Within PET-OMAD-S (machine-learned potential), rhombohedral Bi (R-3m) (remark: without LO-TO splitting) is found to have a maximum zone-center phonon frequency (no LO-TO splitting) of 91 cm^-1. In experiments on it, the highest zone-centre phonon is 90 cm⁻¹ (rhombohedral, single crystal, 300 K, Raman scattering).
In2ZnHf (P4/mmm, tetragonal) was studied in DFT-HSE06 (remark: without LO-TO splitting), where its maximum zone-center phonon frequency (no LO-TO splitting) equals 178 cm^-1.
Within rVV10, ZnIn2Te4 (R3m) (remark: without LO-TO splitting) is found to have a maximum zone-center phonon frequency (no LO-TO splitting) of 177 cm^-1. Measurements on ZnIn2Te4 (I-4) find a highest zone-centre phonon of 171 cm⁻¹ (far-infrared reflectivity).
NiFeLa2O6 (R-3, rhombohedral) was studied in DFT-PBEsol (remark: without LO-TO splitting), where its maximum zone-center phonon frequency (no LO-TO splitting) equals 579 cm^-1.
Within DFT-r2SCAN, MgIn2 (C2/m, monoclinic) (remark: without LO-TO splitting) is found to have a maximum zone-center phonon frequency (no LO-TO splitting) of 191 cm^-1.
Within DFT (LDA), L21 InPd2Mn (pressure: 10 GPa) (remark: without LO-TO splitting) is found to have a maximum zone-center phonon frequency (no LO-TO splitting) of 220 cm^-1.
Within HSE12s, InGaNBi (P3m1, trigonal) (remark: without LO-TO splitting) is found to have a maximum zone-center phonon frequency (no LO-TO splitting) of 600 cm^-1.
GaAgGeSe4 (I-4, tetragonal) (+2.4% axial strain along [100] at fixed cross-section) was studied in DFT-r2SCAN (remark: without LO-TO splitting), where its maximum zone-center phonon frequency (no LO-TO splitting) equals 268 cm^-1.